Calculated properties

Q: What does LDA give for rhombohedral TaKO₃ in R-3, No. 148?
A: The mean electronic relative permittivity is 3.572, the long-wavelength refractive index (mean over directions) is 1.890 and the birefringence (extraordinary less ordinary index) is -0.271.
In the lab, TaKO3 (Pm-3m) shows an electronic permittivity of 4.592 and a refractive index of 2.152 (single crystal, refractive index at 1539 nm).